Calculated properties

CdGaAsS (R3m), +1% biaxial strain in the (0001) plane; rSCAN; theoretical min. direct gap: 0.918 eV
YGaAl3N5 (#44), +0.5% (100) biaxial strain; SevenNet-l3i5 (machine-learned potential); total energy per atom referenced to zero strain: 0.668 meV atom⁻¹; mean in-plane normal stress in the tension-positive convention: 1.746 GPa
Zn2InGa3O8 (R-3m); GGA-PBEsol; K0: 173 GPa
Na2InGaTe4 (#121); r²SCAN; cell volume per atom: 36 Å3/atom
AgLaSn (#139); r²SCAN; heat of formation: -0.5 eV atom⁻¹
TaAl2 (Pmmn); r²SCAN; room-temperature resistivity: 14 uOhm cm
Au4CuIn (#156); GGA-PBEsol; lowest q = 0 optical phonon frequency ν_opt (minus sign if imaginary): 31.72 cm-1
KGaSnS4 (I-4); rev-vdW-DF2; electron band mass: 0.44 m_0
SrSn5Te6 (#12); HSE06; cell volume per atom: 33 Å3/atom
YZrP2 (R-3m); r²SCAN; electronic DOS in a window of about ±0.2 eV centered on the Fermi energy: 0.373 states/eV per atom; mean carrier speed at the Fermi energy: 6.512 10⁵ m/s
ordered HgS0.75Te0.25 (#31); GGA-PBEsol; GH: 14.30 GPa; VRH Young's modulus: 39.42 GPa; frequency of the highest optical mode at Γ in the computed cell: 269.3 cm-1; Poisson's ratio νH in the Hill approximation: 0.378; vL (polycrystal): 3.066 km s⁻¹; shear sound speed (polycrystalline): 1.357 km s⁻¹
cesium lithium sulfate (#216), using the CsLiSeO4 cell parameters; AM05; lowest q = 0 optical phonon frequency ν_opt (minus sign if imaginary): 46.14 cm-1; average ε∞: 2.177; n_avg (long-wavelength limit, mean over directions): 1.475; signed birefringence (nε − nω): 0.000
Si2SO3 (#5); PET-OMAD-S (machine-learned potential); cell volume per atom: 17 Å3/atom
NaO2Cl (#15), [001] axis strained uniaxially by +0.5%; MACE-MPA-0 (machine-learned potential); total energy per atom referenced to zero strain: 0.047 meV atom⁻¹; uniaxial tensile stress (negative in compression): 0.184 GPa
Ti2MoB2 (#127); BEEF-vdW; cell volume per atom: 12 Å3/atom
Cu3GeS4 (#121); HSE06; electronic DOS in a window of about ±0.2 eV centered on the Fermi energy: 0.524 states/eV per atom
TiNbVBi (#139), +1% biaxial strain in (100), no Poisson relaxation; r²SCAN; avg. NN distance rNN: 2.806 Å; min. Bi–1NN distance: 2.968 Å; longest Bi–neighbour distance in the first coordination sphere: 3.023 Å
bismuth selenide (#11); LDA; theoretical band gap: 0.5 eV [experiment: Bi2Se3 (trigonal layered, R-3m): band gap 0.2 eV (optical measurement)]
gallium(III) selenide (#8); PET-MAD-S 1.6 (machine-learned potential); cell volume per atom: 28 Å3/atom [experiment: Ga2Se3 (Cc): volume 24.56 Å³/atom (diffraction)]
cesium hexachloroantimonate (#148), -2.4% (0001) biaxial strain; HSE06; theoretical min. direct gap: 3.496 eV
Ba3CoO6 (C2/m), on the lattice of Ba3IrO6; optPBE-vdW; net magnetic moment μ: 0.3 μB/atom
Cs2NaRhCl6 (Fm-3m); GGA-PBEsol; electron band mass: 0.70 m_0
Na2PbCdCl6 (R3); G0W0+BSE; Eb^exc of the direct-exciton ground state: 0.789 eV; lowest bright exciton energy: 5.361 eV; n at 589 nm including e–h interaction: 1.909
Ni2Ge (P63/mmc); HISS; theoretical band gap: 0.0 eV